| compound | symmetry | method | result | lab value |
|---|---|---|---|---|
| Cu3Mo2O9 | P-1 | r2SCAN+U | largest local moment 0.71 μ_B; saturation magnetization 0.00 T; energy change from FM to the most stable non-FM ordering -9 meV per magnetic atom | Cu3Mo2O9 (monoclinic P2_1/m, P21/m): ordered moment = 0.57 μB (for Cu, 1.6 K, neutron powder diffraction) |
| Ba3Mo2O8 | C2/c | r2SCAN+U | D_calc 5.50 g cm⁻³; energy relative to competing phases 71 meV atom⁻¹ | - |